ordered CdS0.5Te0.5 in #31, external pressure of 0.5 GPa by Stillinger-Weber (force field) (remark: without LO-TO splitting) → highest zone-center phonon 361 cm-1
HfZrCo2Zn in Imm2 by MACE-MPA-0 (machine-learned potential) → formation energy -0.36 eV/atom
LaGaSiN in #129 by DFT-PBEsol → calculated band gap 0.00 eV
KGeP in #156 by DFT-r2SCAN → formation energy -0.36 eV/atom
PbCdSn2Se4 in #12 by DSH+SOC → calculated band gap 0.45 eV
BaMgIn3 in I-4m2 by r²SCAN+rVV10 → volume 29.0 Å³/atom
AgAlS2 in #166 by rev-vdW-DF2 → volume 19.6 Å³/atom [expt.: AgAlS2 (P3m1): volume 18.14 Å³/atom (diffraction)]
Mg3ZnSe3Te in #6 by DFT-PBEsol → transverse speed of sound in a polycrystal 1.995 km/s, elastic Debye temperature 223.4 K
GeO2 in #33, -1% uniaxial strain parallel to [100] by DFT-HSE06 → calculated band gap 5.70 eV [expt.: unstrained GeO2 (rutile, P42/mnm): band gap 4.68 eV (10 K, optical absorption)]
Ag3TaSSe3 in #160, under biaxial strain of -2.25% in the (0001) plane by DFT-r2SCAN (remark: without LO-TO splitting) → highest zone-center phonon 385 cm-1
Pt2Ge in P63/mmc by optPBE-vdW → volume 16.3 Å³/atom
ScZnIn2 in P4/mmm by DFT-r2SCAN → resistivity at 300 K 10.2 μΩ cm
HfMoS3Te in #156, external pressure of 3 GPa by HSE06+D3(BJ) → volume 18.7 Å³/atom
Ca2MnI6 in P-31m by PBEsol+DMFT → largest lasting moment of a d shell in the paramagnet 4.875 μB, largest instantaneous moment of a d shell 4.888 μB
rock-salt TiN, under biaxial strain of +2% in the (111) plane by DFT-HSE06 (remark: without LO-TO splitting) → highest zone-center phonon 526 cm-1
ordered Mg0.4Cd0.6S in #8 by DFT-r2SCAN → volume 24.2 Å³/atom
Sr2CuZnO4 in #123 by CHGNet 0.3.0 (machine-learned potential) → lowest optical phonon at the zone centre (negative if imaginary) 23.25 cm⁻¹
Fe2PtPd in P4/mmm, +2.4% biaxial strain in the (001) plane by DFT-HSE06 (remark: without LO-TO splitting) → highest zone-center phonon 226 cm-1
Sc2NbGaC in #123 by DFT-r2SCAN (remark: without LO-TO splitting) → highest zone-center phonon 646 cm-1
Pt2CuSi in #123, in the Rh2CuSi lattice by rev-vdW-DF2 → density of states within about 0.2 eV of the Fermi level 0.426 states/eV per atom, mean Fermi velocity 5.833 10⁵ m/s
CoNiCuAl2 in #156 by DFT-HSE06 → bulk modulus 144 GPa
GaAl2P3 in #156 by HSE06@PBE → calculated band gap 2.26 eV
Cu3AsTe2Se2 in C2 by r²SCAN+SOC → density of states within about 0.2 eV of the Fermi level 0.280 states/eV per atom
HfSeH2 in #107 by PET-OMat-S (machine-learned potential) → bulk modulus 86 GPa
Ag8CuNi in #65, under biaxial strain of -3% in the (001) plane by DFT-PBEsol → calculated band gap 0.00 eV
CsScSTe in #160 by PET-OMat-S (machine-learned potential) → volume 31.0 Å³/atom
Ca4ZnCdAs4 in Cm by DFT-PBEsol → bulk modulus 49 GPa
NaPbIrH6 in #216 by DFT-PBEsol → electron effective mass 0.48 m_e
NaSrSb in #216 by DFT-PBEsol (remark: without LO-TO splitting) → highest zone-center phonon 141 cm-1
Cs2Rb2OIBr in I4mm by GW (G0W0@PBEsol) → calculated smallest direct gap 2.538 eV
Nb4B2SnTe in P-6m2, +2.4% uniaxial strain along [11-20] by DFT-HSE06 → calculated band gap 0.00 eV
HfRePtSe6 in #156 by rVV10 → density of states within about 0.2 eV of the Fermi level 0.399 states/eV per atom, spin polarisation near the Fermi level 56.37 %, largest spin moment on one atom 0.799 μB